TbBS3 (Pna21): calculated and measured properties

Volume
- calculated, DFT (PBE): 19.51 Å³/atom
- calculated, DFT (r2SCAN): 19.28 Å³/atom
- measured: 19.09 Å³/atom (298 K, diffraction)